Relaxed structures from a DFT study of Ti on In's site in InN (P63mc)

They can include metastable forms, forms that only their symmetry keeps from distorting, and reference structures, such as a clean host or a free molecule. Many lattices were held, and may come from another functional.

A supercell with the defect (35 In, 36 N and 1 Ti atoms, charge +1), relaxed in r2SCAN:
72
Lattice="10.6553 0 0 5.3277 9.2278 0 0 0 11.4581" pbc="T T T"
N 10.655 2.05 1.949
N 3.551 2.051 2.152
N 7.105 2.051 2.152
N 5.328 5.126 2.161
N 8.879 5.125 2.152
N 12.432 5.125 2.152
N 7.102 8.203 2.152
N 10.655 8.202 2.167
N 14.209 8.202 2.152
In 1.776 1.025 2.819
In 8.88 1.025 2.819
In 10.655 4.101 2.819
In 5.328 1.025 2.856
In 3.553 4.102 2.858
In 7.102 4.101 2.858
In 5.328 7.175 2.858
In 8.879 7.177 2.856
In 12.431 7.177 2.856
N 1.766 1.031 4.99
N 5.328 1.029 5.031
N 8.89 1.031 4.99
N 3.547 4.098 5.031
N 7.108 4.098 5.031
N 10.655 4.089 4.99
N 5.328 7.182 5.031
N 8.876 7.174 5.031
N 12.435 7.175 5.031
In 3.543 2.046 5.716
In 7.112 2.046 5.716
In 10.655 2.05 5.709
In 5.328 5.126 5.71
In 8.887 5.121 5.716
In 12.423 5.121 5.716
In 7.103 8.211 5.716
In 10.655 8.202 5.714
In 14.208 8.211 5.716
N 3.538 2.041 7.903
N 7.117 2.041 7.903
N 10.655 2.05 7.877
N 5.328 5.126 7.883
N 8.894 5.119 7.903
N 12.417 5.119 7.903
N 7.105 8.218 7.903
N 10.655 8.202 7.888
N 14.206 8.218 7.903
In 1.758 1.035 8.597
In 5.328 1.021 8.574
In 8.898 1.035 8.597
In 3.554 4.102 8.57
In 7.102 4.102 8.57
In 10.655 4.08 8.597
In 5.328 7.175 8.57
In 8.882 7.178 8.574
In 12.429 7.178 8.574
N 3.552 4.101 10.744
N 7.104 4.101 10.744
N 5.328 7.177 10.744
N 5.328 1.028 10.755
N 1.621 1.115 10.826
N 9.035 1.115 10.826
N 10.656 3.922 10.826
N 8.877 7.175 10.755
N 12.434 7.175 10.755
In 3.542 2.063 11.447
In 7.113 2.063 11.446
In 5.328 5.126 11.446
In 8.873 5.112 11.447
In 12.438 5.111 11.446
In 7.087 8.204 11.446
In 14.223 8.204 11.446
Ti 10.656 2.051 11.452
In 10.655 8.202 11.456

A supercell with the defect (95 In, 96 N and 1 Ti atoms, charge +1), relaxed in r2SCAN:
192
Lattice="14.2071 0 0 7.1036 12.3037 0 0 0 17.1871" pbc="T T T"
N 14.206 2.05 1.952
N 7.103 2.05 2.156
N 3.545 2.051 2.153
N 10.66 2.051 2.153
N 5.327 5.126 2.158
N 8.878 5.126 2.158
N 12.433 5.121 2.153
N 15.98 5.12 2.153
N 7.103 8.201 2.158
N 10.655 8.202 2.156
N 14.206 8.202 2.161
N 17.758 8.202 2.156
N 8.876 11.282 2.152
N 12.431 11.278 2.161
N 15.982 11.278 2.161
N 19.538 11.282 2.153
In 1.772 1.026 2.824
In 12.433 1.026 2.825
In 14.206 4.097 2.824
In 5.327 1.024 2.851
In 8.878 1.024 2.851
In 3.555 4.103 2.853
In 7.103 4.101 2.854
In 10.65 4.104 2.853
In 5.327 7.176 2.854
In 8.879 7.177 2.854
In 12.431 7.177 2.851
In 15.981 7.177 2.851
In 7.103 10.247 2.852
In 10.656 10.252 2.851
In 14.206 10.253 2.858
In 17.757 10.252 2.851
N 1.763 1.034 4.991
N 5.326 1.027 5.022
N 8.883 1.027 5.022
N 12.445 1.034 4.992
N 3.552 4.102 5.021
N 7.104 4.102 5.026
N 10.657 4.102 5.021
N 14.208 4.087 4.992
N 5.328 7.178 5.026
N 8.881 7.178 5.026
N 12.433 7.176 5.022
N 15.983 7.176 5.022
N 7.105 10.255 5.02
N 10.654 10.256 5.022
N 14.208 10.254 5.029
N 17.762 10.256 5.022
In 3.548 2.051 5.708
In 7.104 2.051 5.718
In 10.661 2.051 5.708
In 14.208 2.052 5.728
In 5.328 5.127 5.72
In 8.881 5.127 5.72
In 12.435 5.124 5.708
In 15.981 5.124 5.708
In 7.104 8.204 5.72
In 10.657 8.204 5.718
In 14.208 8.202 5.719
In 17.759 8.204 5.718
In 8.879 11.284 5.708
In 12.431 11.28 5.719
In 15.985 11.28 5.719
In 19.538 11.284 5.708
N 3.547 2.049 7.882
N 7.103 2.048 7.892
N 10.658 2.049 7.882
N 14.206 2.05 7.894
N 5.324 5.124 7.893
N 8.881 5.124 7.894
N 12.433 5.123 7.882
N 15.979 5.123 7.882
N 7.103 8.205 7.893
N 10.656 8.203 7.892
N 14.206 8.2 7.893
N 17.757 8.203 7.892
N 8.878 11.281 7.882
N 12.429 11.279 7.893
N 15.984 11.279 7.893
N 19.535 11.281 7.882
In 1.777 1.023 8.584
In 5.324 1.026 8.582
In 8.881 1.026 8.582
In 12.428 1.023 8.584
In 3.547 4.098 8.582
In 7.103 4.1 8.581
In 10.659 4.098 8.583
In 14.206 4.103 8.584
In 5.326 7.177 8.581
In 8.88 7.177 8.581
In 12.43 7.173 8.582
In 15.982 7.173 8.582
In 7.103 10.257 8.582
In 10.652 10.254 8.582
In 14.206 10.252 8.58
In 17.761 10.254 8.582
N 1.778 1.025 10.758
N 5.325 1.029 10.76
N 8.884 1.029 10.76
N 12.431 1.025 10.758
N 3.548 4.099 10.762
N 7.105 4.101 10.755
N 10.661 4.099 10.763
N 14.208 4.103 10.758
N 5.327 7.179 10.755
N 8.882 7.179 10.755
N 12.432 7.173 10.76
N 15.984 7.173 10.76
N 7.105 10.26 10.762
N 10.652 10.256 10.76
N 14.208 10.254 10.755
N 17.764 10.256 10.76
In 7.104 2.051 11.445
In 14.208 2.051 11.433
In 5.328 5.127 11.439
In 8.88 5.127 11.44
In 7.104 8.203 11.44
In 10.657 8.204 11.445
In 14.208 8.203 11.444
In 17.759 8.203 11.445
In 12.432 11.279 11.444
In 15.984 11.279 11.444
In 3.549 2.049 11.455
In 10.659 2.049 11.456
In 12.436 5.126 11.456
In 15.98 5.125 11.456
In 8.881 11.283 11.456
In 19.536 11.283 11.456
N 3.538 2.043 13.642
N 7.103 2.047 13.623
N 10.667 2.043 13.643
N 14.206 2.049 13.607
N 5.327 5.125 13.615
N 8.879 5.125 13.616
N 12.443 5.117 13.643
N 15.97 5.117 13.642
N 7.103 8.202 13.616
N 10.657 8.202 13.624
N 14.206 8.201 13.62
N 17.756 8.202 13.623
N 8.877 11.292 13.643
N 12.43 11.277 13.62
N 15.982 11.277 13.62
N 19.535 11.292 13.642
In 1.756 1.036 14.323
In 5.326 1.022 14.309
In 8.879 1.022 14.309
In 12.449 1.035 14.323
In 3.556 4.103 14.306
In 7.103 4.101 14.306
In 10.65 4.103 14.307
In 14.207 4.077 14.323
In 5.327 7.176 14.306
In 8.878 7.176 14.306
In 12.433 7.177 14.31
In 15.979 7.177 14.309
In 7.103 10.246 14.307
In 10.657 10.254 14.31
In 14.206 10.252 14.307
In 17.756 10.254 14.309
N 5.305 1.029 16.487
N 8.904 1.029 16.487
N 3.551 4.101 16.478
N 7.105 4.1 16.48
N 10.659 4.101 16.479
N 5.327 7.179 16.48
N 8.882 7.179 16.48
N 12.441 7.156 16.487
N 15.975 7.155 16.487
N 7.105 10.257 16.479
N 10.642 10.272 16.487
N 14.208 10.254 16.483
N 17.774 10.272 16.487
N 1.616 1.122 16.552
N 12.591 1.119 16.553
N 14.21 3.914 16.552
In 3.534 2.064 17.177
In 7.104 2.051 17.172
In 10.674 2.064 17.177
Ti 14.206 2.05 17.182
In 5.331 5.129 17.174
In 8.878 5.129 17.174
In 12.432 5.106 17.176
In 15.985 5.105 17.176
In 7.105 8.201 17.174
In 10.656 8.203 17.172
In 14.208 8.203 17.179
In 17.759 8.203 17.172
In 8.862 11.289 17.176
In 12.432 11.279 17.179
In 15.984 11.279 17.179
In 19.555 11.289 17.176

A supercell with the defect (35 In, 36 N and 1 Ti atoms, charge +1), relaxed in HSE06 with r2SCAN's correction to the forces for the k-mesh:
72
Lattice="10.6243 0 0 5.3121 9.2009 0 0 0 11.4247" pbc="T T T"
In 10.628 8.182 0
N 10.621 2.042 1.942
N 3.537 2.043 2.148
N 7.081 2.043 2.148
N 8.85 5.107 2.148
N 12.393 5.107 2.148
N 7.078 8.175 2.148
N 14.164 8.175 2.148
N 5.309 5.109 2.157
N 10.621 8.176 2.162
In 1.769 1.018 2.811
In 5.309 1.019 2.849
In 8.849 1.018 2.811
In 10.621 4.088 2.811
In 8.85 7.154 2.849
In 12.391 7.153 2.849
In 3.539 4.087 2.852
In 7.078 4.087 2.852
In 5.308 7.151 2.852
N 1.764 1.031 4.976
N 5.316 1.029 5.018
N 8.867 1.031 4.975
N 3.541 4.09 5.018
N 7.091 4.09 5.018
N 10.628 4.08 4.975
N 5.316 7.164 5.019
N 8.854 7.157 5.018
N 12.402 7.157 5.018
In 3.537 2.044 5.7
In 7.095 2.044 5.7
In 10.628 2.048 5.691
In 5.316 5.115 5.696
In 8.865 5.11 5.7
In 12.391 5.11 5.7
In 7.086 8.191 5.701
In 10.628 8.182 5.699
In 14.17 8.191 5.7
N 3.525 2.033 7.882
N 7.093 2.032 7.882
N 10.621 2.042 7.853
N 5.309 5.109 7.863
N 8.865 5.102 7.882
N 12.377 5.102 7.882
N 7.081 8.192 7.883
N 10.621 8.175 7.868
N 14.161 8.192 7.882
In 3.539 4.087 8.547
In 7.078 4.087 8.547
In 5.308 7.152 8.547
In 1.748 1.03 8.57
In 5.308 1.016 8.551
In 8.868 1.03 8.57
In 10.62 4.065 8.57
In 8.853 7.155 8.551
In 12.389 7.155 8.551
N 5.316 1.029 10.727
N 3.545 4.092 10.715
N 7.087 4.092 10.715
N 5.316 7.16 10.715
N 8.854 7.157 10.727
N 12.401 7.157 10.727
N 1.618 1.115 10.795
N 9.014 1.116 10.796
N 10.628 3.911 10.796
Ti 10.628 2.048 11.42
In 3.536 2.063 11.415
In 7.096 2.063 11.416
In 5.316 5.115 11.414
In 8.849 5.099 11.416
In 12.407 5.099 11.416
In 7.069 8.183 11.416
In 14.186 8.183 11.416

A supercell with the defect (35 In, 36 N and 1 Ti atoms, charge +1), relaxed in PBEsol with r2SCAN's correction to the forces for the k-mesh:
72
Lattice="10.6145 0 0 5.3072 9.1924 0 0 0 11.4318" pbc="T T T"
In 10.619 8.176 0.001
N 10.61 2.04 1.943
N 3.533 2.04 2.148
N 7.074 2.041 2.148
N 8.841 5.103 2.147
N 12.38 5.102 2.148
N 7.071 8.168 2.147
N 14.151 8.168 2.147
N 5.303 5.103 2.157
N 10.611 8.168 2.162
In 1.763 1.019 2.815
In 8.843 1.019 2.816
In 10.61 4.08 2.815
In 5.303 1.019 2.852
In 3.535 4.083 2.854
In 7.072 4.083 2.854
In 5.304 7.145 2.854
In 8.842 7.147 2.852
In 12.38 7.146 2.852
N 1.762 1.031 4.978
N 5.311 1.029 5.019
N 8.86 1.03 4.979
N 3.537 4.086 5.019
N 7.085 4.086 5.02
N 10.618 4.076 4.979
N 5.311 7.158 5.019
N 8.846 7.15 5.019
N 12.391 7.151 5.019
In 3.533 2.042 5.705
In 7.089 2.042 5.706
In 10.618 2.046 5.701
In 5.311 5.11 5.699
In 8.858 5.105 5.706
In 12.379 5.105 5.706
In 7.08 8.185 5.706
In 10.618 8.175 5.703
In 14.157 8.184 5.706
N 3.521 2.03 7.885
N 7.086 2.03 7.885
N 10.611 2.039 7.861
N 5.304 5.103 7.864
N 8.857 5.096 7.885
N 12.365 5.097 7.885
N 7.074 8.184 7.885
N 10.611 8.167 7.87
N 14.148 8.183 7.884
In 1.748 1.028 8.583
In 5.303 1.015 8.557
In 8.859 1.028 8.583
In 3.536 4.083 8.553
In 7.071 4.083 8.553
In 10.611 4.062 8.583
In 5.303 7.144 8.553
In 8.844 7.148 8.557
In 12.377 7.148 8.557
N 5.311 1.028 10.731
N 3.542 4.089 10.718
N 7.081 4.089 10.719
N 5.312 7.153 10.719
N 8.848 7.152 10.73
N 12.39 7.151 10.731
N 1.618 1.115 10.802
N 9.003 1.114 10.802
N 10.62 3.909 10.802
Ti 10.618 2.046 11.427
In 3.531 2.059 11.423
In 7.091 2.059 11.423
In 5.311 5.111 11.422
In 8.845 5.097 11.422
In 12.393 5.095 11.423
In 7.065 8.178 11.422
In 14.172 8.178 11.422
